First-principles data

According to DFT-r2SCAN, Al1 Ca2 Nb1 O6 in P21/c has a calculated smallest direct band-gap energy E_g,dir of 4.07 eV. According to r2SCAN+D3, Cl2 Nb1 S2 in C2/m has a calculated smallest direct band-gap energy E_g,dir of 1.66 eV. At the an optimally tuned hybrid with spin-orbit coupling level, InSb2S4Cl in C2/m (on the r2SCAN+rVV10 structure) shows a calculated smallest direct band-gap energy E_g,dir of 2.20 eV. Experiment gives InSb2S4Cl (C2/m) a band gap of 1.8 eV (UV-vis diffuse reflectance). According to MS2, Cs2CO3 (cesium carbonate) in P21/c has a calculated smallest direct band-gap energy E_g,dir of 3.74 eV.